DFT results

LaYP2O8 in I-4m2, neutral P vacancy (site 2 of 2), 36-atom cell, from the pure elements by r2SCAN meta-GGA => formation energy E_f 16.81 eV
rutile-type SiO₂, under +1% of biaxial strain in the (001) plane by r2SCAN meta-GGA => calculated widest band gap in the vicinity of the Fermi level 6.188 eV, calculated occupied-unoccupied gap 6.188 eV; vs measured: unstrained SiO2 (P42/mnm): optical gap = 8.75 eV (single crystal, 290 K, optical absorption threshold)
Rh, silver on a lattice site, 1 in 27 by DFT (PBEsol) => substitutional energy 1.21 eV
BiSrO₂I in Cmcm, orthorhombic by MACE-MPA-0 (machine-learned potential) => formation energy per atom -2.01 eV/atom
NbTaN in P3m1, trigonal by DFT (PBE) => DOS near EF (about ±0.2 eV) 0.373 states/eV per atom, average Fermi velocity 6.492 10⁵ m/s
ordered W₀.₇₅Mo₀.₂₅Si₂ in Cmmm, orthorhombic, tantalum dopant on a tungsten site (site 1 of 2), 1 in 9 by DFT (PBEsol) => DOS near EF (about ±0.4 eV) 0.187 states/eV per atom
Ti₂SrBaO₆ in Pmm2, orthorhombic, iron dopant on a titanium site (site 1 of 2), 1 in 8 by r2SCAN meta-GGA (remark: doubtful: the run may have ended in a false, metastable or unconverged electronic or spin state) => substitutional energy 6.80 eV
WPb2 in P6222, (0001) surface, 10.1 Å film by PET-MAD-S 1.6 (machine-learned potential) => E_surf 0.48 J/m2
VNb₃C₂N₂ in P6̄m2, hexagonal, (112̄0) surface plane, 9.1 Å film by PET-MAD-S 1.6 (machine-learned potential) => E_surf 1.96 J/m2
SrCaZn4P4 in C2/m by r2SCAN meta-GGA => density 4.310 g/cm3, mean nearest-neighbor separation 2.540 angstrom, lattice parameter a 15.60 angstrom, unit-cell parameter b 4.049 angstrom, cell parameter along the c axis 7.007 angstrom, lattice angle β of the conventional cell 116.7 °
Ga3AsSb2 in P3m1, Te substituting for Sb (site 1 of 2), 1 in 8 by RPBE => DOS near EF (about ±0.4 eV) 0.122 states/eV per atom
SrEuAsI in R3m, rhombohedral, (112̄0) surface plane, 4.5 Å film by HSE06 hybrid DFT => net magnetic moment μ 1.75 μB/atom
MoSTe in Cm, monoclinic, sheet, 1 layer by HSE06@PBE => calculated smallest valence-to-conduction band gap at the same k-point 1.913 eV
Mg2PCl in R3m by DFT (PBE) => lattice parameter a 4.251 angstrom, cell parameter along the c axis 19.94 angstrom
TaNb3C4 in P-6m2 by DFT (PBE) => DOS near EF (about ±0.4 eV) 0.391 states/eV per atom
SnIn₂Ag₇Au₂ in Amm2, orthorhombic by PET-MAD-S 1.6 (machine-learned potential) => polycrystalline shear modulus in the Voigt-Reuss-Hill approximation 16.86 GPa, polycrystalline Young's modulus (Hill) 47.14 GPa, highest Γ-point phonon frequency of the simulation cell 155.7 1/cm, enthalpy of mixing ΔH_mix from the Amm2 end members Au₂Ag₇Sn₃ and Au₂Ag₇In₃ 4.289 meV per atom, Voigt-Reuss-Hill Poisson ratio ν_VRH 0.398, aggregate compressional wave velocity VP 3.033 km s⁻¹
L12 PtPd₃ in Pm3̄m, cubic by MACE-MPA-0 (machine-learned potential) => formation energy per atom -0.02 eV/atom
CdSrNa₂Sb₂ in Pmc2₁, orthorhombic by r2SCAN meta-GGA => lattice parameter a 4.793 angstrom, unit-cell parameter b 9.137 angstrom, cell parameter along the c axis 8.106 angstrom
β-Si₃N₄, neutral vacant silicon site, 28-atom cell by DFT-LDA => average outward relaxation of the first-neighbor shell around the defect 0.124 angstrom, maximum atomic displacement in the host lattice 0.177 angstrom
NiPdGeSi in Pmn2₁, orthorhombic, (100) surface plane, 5.2 Å film by DFT (PBE) => mean nearest-neighbor separation 2.333 angstrom, distance between the top and bottom atomic planes of the slab 3.463 angstrom, shortest interatomic distance 2.261 angstrom
ZnMgGe₂O₆ in R3, rhombohedral, neutral antisite zinc on the germanium sublattice (site 2 of 2), 40-atom cell by DFT-LDA => M_tot per cell 2 μ_B, maximum spin magnetic moment on a single atom 0.202 μ_B
CoPt2Ni2 in Imm2, (010) surface, 3.6 Å film by DFT (PBEsol) => DOS near EF (about ±0.2 eV) 1.547 states/eV per atom, spin polarization P close to the Fermi level -69.98 %, maximum spin magnetic moment on a single atom 2.105 μ_B
NbTa₅N₆ in Pm, monoclinic, vanadium dopant on a tantalum site (site 1 of 5), 1 in 10 by r2SCAN meta-GGA => DOS near EF (about ±0.4 eV) 0.129 states/eV per atom
Al₆As₅P in P31m, trigonal by DFT (PBE) => formation energy per atom -0.51 eV/atom